{"formula": "tetragonal Ni1 Pt2 Zr1", "sg": "I4/mmm, No. 139", "xc": "r2SCAN", "elastic stiffness c13 [GPa]": 175.7, "elastic stiffness c33 [GPa]": 328.0, "elastic stiffness c44 [GPa]": 103.7, "Poisson's ratio (Voigt–Reuss–Hill average)": 0.319, "polycrystalline longitudinal elastic wave velocity v_l [km s⁻¹]": 4.828, "speed of sound (shear waves, polycrystal) [km s⁻¹]": 2.488}
{"formula": "RbBe4As3", "sg": "P4/mmm", "xc": "BEEF-vdW", "elastic stiffness c13 [GPa]": 19.31, "elastic stiffness c33 [GPa]": 69.74, "elastic stiffness c44 [GPa]": 25.26, "Poisson's ratio (Voigt–Reuss–Hill average)": 0.222, "polycrystalline longitudinal elastic wave velocity v_l [km s⁻¹]": 4.717, "speed of sound (shear waves, polycrystal) [km s⁻¹]": 2.821}
{"formula": "tetragonal Ga4 Mn1 Mo3", "sg": "P4/mmm, No. 123", "xc": "PBEsol", "remark": "not the ground state", "elastic stiffness c13 [GPa]": 140.2, "elastic stiffness c33 [GPa]": 265.5, "elastic stiffness c44 [GPa]": 65.14, "largest local spin magnetic moment μ_spin [Bohr magnetons]": 2.974, "Poisson's ratio (Voigt–Reuss–Hill average)": 0.360}
{"formula": "Mn2Ni3Ge", "sg": "P63/mmc", "xc": "r2SCAN", "elastic stiffness c13 [GPa]": 97.93, "elastic stiffness c33 [GPa]": 320.0, "elastic stiffness c44 [GPa]": 54.97, "largest local spin magnetic moment μ_spin [Bohr magnetons]": 4.017, "Poisson's ratio (Voigt–Reuss–Hill average)": 0.292, "polycrystalline longitudinal elastic wave velocity v_l [km s⁻¹]": 5.730}
{"formula": "Ca2BiI", "sg": "R-3m", "case": "on the lattice of Sr2BiI", "xc": "r2SCAN", "elastic stiffness c13 [GPa]": 3.91, "elastic stiffness c33 [GPa]": 24.54, "elastic stiffness c44 [GPa]": 3.58, "Poisson's ratio (Voigt–Reuss–Hill average)": 0.315, "polycrystalline longitudinal elastic wave velocity v_l [km s⁻¹]": 2.267, "speed of sound (shear waves, polycrystal) [km s⁻¹]": 1.178}
{"formula": "rhombohedral C1 Lu2", "sg": "R-3m, No. 166", "case": "at the lattice parameters of Y2C", "xc": "HSE06", "elastic stiffness c13 [GPa]": 4.94, "elastic stiffness c33 [GPa]": 92.88, "elastic stiffness c44 [GPa]": 20.42, "Poisson's ratio (Voigt–Reuss–Hill average)": 0.199, "polycrystalline longitudinal elastic wave velocity v_l [km s⁻¹]": 3.477, "speed of sound (shear waves, polycrystal) [km s⁻¹]": 2.133}
{"formula": "tetragonal Bi2 Br1 Cl1 O8 Sb4", "sg": "I4/mmm, No. 139", "xc": "PBEsol", "elastic stiffness c13 [GPa]": 36.61, "elastic stiffness c33 [GPa]": 91.20, "elastic stiffness c44 [GPa]": 25.71, "Poisson's ratio (Voigt–Reuss–Hill average)": 0.282, "polycrystalline longitudinal elastic wave velocity v_l [km s⁻¹]": 4.208, "speed of sound (shear waves, polycrystal) [km s⁻¹]": 2.318}
{"formula": "tetragonal H4 Pt1 Sr2", "sg": "I4/mmm, No. 139", "xc": "PBEsol", "elastic stiffness c13 [GPa]": 26.00, "elastic stiffness c33 [GPa]": 88.81, "elastic stiffness c44 [GPa]": 20.05, "Poisson's ratio (Voigt–Reuss–Hill average)": 0.266, "polycrystalline longitudinal elastic wave velocity v_l [km s⁻¹]": 3.622, "speed of sound (shear waves, polycrystal) [km s⁻¹]": 2.045}
{"formula": "MgCd2Sn2S5", "sg": "R-3m", "xc": "r2SCAN", "elastic stiffness c13 [GPa]": 51.60, "elastic stiffness c33 [GPa]": 112.5, "elastic stiffness c44 [GPa]": 35.30, "Poisson's ratio (Voigt–Reuss–Hill average)": 0.303, "polycrystalline longitudinal elastic wave velocity v_l [km s⁻¹]": 4.780, "speed of sound (shear waves, polycrystal) [km s⁻¹]": 2.541}
{"formula": "tetragonal Al1 B1 Cu2 Se4", "sg": "I-4, No. 82", "xc": "r2SCAN", "elastic stiffness c13 [GPa]": 67.17, "elastic stiffness c33 [GPa]": 120.5, "elastic stiffness c44 [GPa]": 51.97, "Poisson's ratio (Voigt–Reuss–Hill average)": 0.294, "polycrystalline longitudinal elastic wave velocity v_l [km s⁻¹]": 5.118, "speed of sound (shear waves, polycrystal) [km s⁻¹]": 2.762}
{"formula": "tetragonal Cu1 Hg1 Na1 S4 Si1", "sg": "I-4, No. 82", "xc": "LDA", "elastic stiffness c13 [GPa]": 63.55, "elastic stiffness c33 [GPa]": 84.95, "elastic stiffness c44 [GPa]": 17.36, "Poisson's ratio (Voigt–Reuss–Hill average)": 0.397, "polycrystalline longitudinal elastic wave velocity v_l [km s⁻¹]": 4.545, "speed of sound (shear waves, polycrystal) [km s⁻¹]": 1.881}
{"formula": "trigonal Sb5 Sc1 Te9", "sg": "P3m1, No. 156", "xc": "r²SCAN+D3(BJ)", "elastic stiffness c13 [GPa]": 17.44, "elastic stiffness c33 [GPa]": 35.77, "elastic stiffness c44 [GPa]": 18.93, "Poisson's ratio (Voigt–Reuss–Hill average)": 0.235}
{"formula": "Cr4MgGa", "sg": "P4/nmm", "xc": "PBEsol", "remark": "not the ground state; doubtful", "elastic stiffness c13 [GPa]": 84.48, "elastic stiffness c33 [GPa]": 199.5, "elastic stiffness c44 [GPa]": 76.91, "largest local spin magnetic moment μ_spin [Bohr magnetons]": 1.256, "Poisson's ratio (Voigt–Reuss–Hill average)": 0.245, "polycrystalline longitudinal elastic wave velocity v_l [km s⁻¹]": 6.327}
{"formula": "trigonal Cd2 Mg3 Te6 Zn1", "sg": "P3m1, No. 156", "xc": "r2SCAN", "elastic stiffness c13 [GPa]": 26.08, "elastic stiffness c33 [GPa]": 72.36, "elastic stiffness c44 [GPa]": 12.14, "Poisson's ratio (Voigt–Reuss–Hill average)": 0.338, "polycrystalline longitudinal elastic wave velocity v_l [km s⁻¹]": 3.560, "speed of sound (shear waves, polycrystal) [km s⁻¹]": 1.762}
{"formula": "tetragonal Br2 H1 K1", "sg": "I4/mcm, No. 140", "xc": "PBEsol", "elastic stiffness c13 [GPa]": 6.75, "elastic stiffness c33 [GPa]": 17.07, "elastic stiffness c44 [GPa]": 5.32, "Poisson's ratio (Voigt–Reuss–Hill average)": 0.268, "polycrystalline longitudinal elastic wave velocity v_l [km s⁻¹]": 2.729, "speed of sound (shear waves, polycrystal) [km s⁻¹]": 1.535}
{"formula": "1T-titanium diselenide", "xc": "LDA", "elastic stiffness c13 [GPa]": 22.77, "elastic stiffness c33 [GPa]": 69.71, "elastic stiffness c44 [GPa]": 22.48, "Poisson's ratio (Voigt–Reuss–Hill average)": 0.233, "measured": "C33 39 GPa, C44 14.3 GPa"}
{"formula": "tetragonal Co2 Cr2 Ga1 Ir2 Si1", "sg": "P-4m2, No. 115", "xc": "r2SCAN", "elastic stiffness c13 [GPa]": 204.7, "elastic stiffness c33 [GPa]": 277.2, "elastic stiffness c44 [GPa]": 151.0, "largest local spin magnetic moment μ_spin [Bohr magnetons]": 2.569, "atomic orbital magnetic moment (most magnetic element) [Bohr magnetons]": 0.026, "Poisson's ratio (Voigt–Reuss–Hill average)": 0.330}
{"formula": "tetragonal Cd4 Se1 Te4 Zn1", "sg": "I-4m2, No. 119", "xc": "PBEsol", "elastic stiffness c13 [GPa]": 38.69, "elastic stiffness c33 [GPa]": 58.00, "elastic stiffness c44 [GPa]": 21.39, "Poisson's ratio (Voigt–Reuss–Hill average)": 0.344, "polycrystalline longitudinal elastic wave velocity v_l [km s⁻¹]": 3.380, "speed of sound (shear waves, polycrystal) [km s⁻¹]": 1.649}
{"formula": "tetragonal Hg2 Li1 S4 Tl1", "sg": "I-42m, No. 121", "xc": "r2SCAN", "elastic stiffness c13 [GPa]": 40.28, "elastic stiffness c33 [GPa]": 57.72, "elastic stiffness c44 [GPa]": 22.48, "Poisson's ratio (Voigt–Reuss–Hill average)": 0.356, "polycrystalline longitudinal elastic wave velocity v_l [km s⁻¹]": 3.228, "speed of sound (shear waves, polycrystal) [km s⁻¹]": 1.525}
{"formula": "tetragonal Al1 B4 N5", "sg": "I-4, No. 82", "xc": "GFN1-xTB (tight binding)", "elastic stiffness c13 [GPa]": 186.5, "elastic stiffness c33 [GPa]": 534.1, "elastic stiffness c44 [GPa]": 261.2, "Poisson's ratio (Voigt–Reuss–Hill average)": 0.207, "Vickers hardness (empirical model) [GPa]": 32.84, "polycrystalline longitudinal elastic wave velocity v_l [km s⁻¹]": 13.19}
{"formula": "hexagonal Ba1 H1 I1 O1", "sg": "P63mc, No. 186", "xc": "r2SCAN", "elastic stiffness c13 [GPa]": 12.18, "elastic stiffness c33 [GPa]": 56.36, "elastic stiffness c44 [GPa]": 4.16, "Poisson's ratio (Voigt–Reuss–Hill average)": 0.351, "polycrystalline longitudinal elastic wave velocity v_l [km s⁻¹]": 2.981, "speed of sound (shear waves, polycrystal) [km s⁻¹]": 1.430}
{"formula": "HfTa2Fe3", "sg": "P4/mmm", "case": "on the lattice of NbTa2Fe3", "xc": "PBEsol", "elastic stiffness c13 [GPa]": 176.0, "elastic stiffness c33 [GPa]": 353.9, "elastic stiffness c44 [GPa]": 74.05, "largest local spin magnetic moment μ_spin [Bohr magnetons]": 0.944, "Poisson's ratio (Voigt–Reuss–Hill average)": 0.350, "polycrystalline longitudinal elastic wave velocity v_l [km s⁻¹]": 4.946}
{"formula": "tetragonal Mn1 Pd5 Si1", "sg": "P4/mmm, No. 123", "xc": "PBEsol", "elastic stiffness c13 [GPa]": 143.2, "elastic stiffness c33 [GPa]": 258.0, "elastic stiffness c44 [GPa]": 77.01, "largest local spin magnetic moment μ_spin [Bohr magnetons]": 3.776, "MAE (positive for easy axis) [meV atom⁻¹]": -0.038, "uniaxial magnetocrystalline anisotropy constant K_u (positive for easy axis) [MJ/m³]": -0.414}
{"formula": "Li6AsBi", "sg": "P-6m2", "xc": "r2SCAN", "elastic stiffness c13 [GPa]": 1.96, "elastic stiffness c33 [GPa]": 80.26, "elastic stiffness c44 [GPa]": 17.16, "Poisson's ratio (Voigt–Reuss–Hill average)": 0.179, "polycrystalline longitudinal elastic wave velocity v_l [km s⁻¹]": 4.199, "speed of sound (shear waves, polycrystal) [km s⁻¹]": 2.624}